DFT results

formula & symmetry & case & theory & remark & result & lab value \\
\hline
monoclinic Ag5In3S4 & Cm, #8 & external pressure of 1 GPa & r2SCAN & - & mean atomic volume 24.9 A^3/atom & - \\
orthorhombic AgCoNbRu & Pmmm, #47 & - & rev-vdW-DF2 & - & density of states N(E) averaged over approximately E_F ± 0.2 eV 0.697 states/eV per atom; average Fermi velocity 2.759 10⁵ m/s; spin polarization near E_F -62.33 %; largest local magnetic moment (spin contribution) 0.748 Bohr magnetons & - \\
graphane (CH) & P-3m1, #164 & sheared by +4.5% between the [11-20] and [1-100] axes & LDA & - & strain energy per atom 10.34 meV atom⁻¹; shear stress component 12.10 GPa & - \\
Cl4HgNi & - & isolated sheet & HSE06 & - & IP 8.18 eV & - \\
alpha-tin & - & - & PBE & - & G_H 19.89 GPa; modulus of elasticity (Hill average) 50.42 GPa; elastic stiffness constant C11 55.01 GPa; elastic stiffness constant C12 26.66 GPa; elastic stiffness constant C44 24.96 GPa; Poisson's ratio from the Hill-averaged bulk and shear moduli 0.267 & C11 69 GPa (semiconducting form), C12 33 GPa (inelastic neutron scattering data), C44 36.2 GPa (semiconducting form); Sn (I41/amd): Poisson's ratio 0.33 (293 K, annealed); Sn (tetragonal, I41/amd): Young's modulus 49.9 GPa; Sn (β (tetragonal), I41/amd): shear modulus 20.6 GPa \\
tetragonal ZrTiO4 (zirconium titanate) & P-4m2, #115 & - & PBEsol & - & mean atomic volume 10.4 A^3/atom & - \\
monoclinic CoF4Li & P21/c, #14 & -1% strain applied along the [100] axis & RPBE & not the ground state & largest local magnetic moment (spin contribution) 3.104 Bohr magnetons & unstrained CoF4Li (P21/c): ordered moment 3.62 μB (for Co, 2 K, neutron powder diffraction) \\
orthorhombic Mg2SnTe3 & Immm, #71 & - & PBEsol & - & ΔE_f -0.63 eV per atom & - \\
rhombohedral In2SeTe & R3m, #160 & - & PBE+D3(BJ) & - & lowest zone-center optical phonon frequency (negative if imaginary) 34.33 cm⁻¹ & - \\
chalcopyrite cadmium silicon arsenide & I-42d, #122 & +4.5% (001) biaxial strain & PBE+D3(BJ) & - & mean atomic volume 24.6 A^3/atom & - \\
Cu2Cd3Sn3O8 & P4mm & - & optB88-vdW & - & net spin moment 0.00 μ_B/atom & - \\
TiSiO4 & Cmmm & -1.5% biaxial strain in the (001) plane & PBEsol & doubtful & relative permittivity ε_r (electronic contribution, averaged over directions) 5.682 & - \\
Sn8STe7 & Pmmm & -1% biaxial strain in the (100) plane & PET-OMAD-S (machine-learned potential) & - & strain energy per atom 1.605 meV atom⁻¹; mean in-plane stress σ_∥ (positive = tensile) -0.866 GPa & - \\
monoclinic Al3As4In2Sb & Cm, #8 & at the lattice parameters of Ga2Al3As4Sb & PBEsol & - & conduction-band effective mass 0.08 m_0 & - \\
Sr3HfTi2O9 & P4/mmm & +1.2% uniaxial strain along [001] & PBEsol & - & mean atomic volume 12.6 A^3/atom & - \\
orthorhombic Fe11MgO16 & Pmm2, #25 & - & PBE+U & - & ΔE_f -1.77 eV per atom & - \\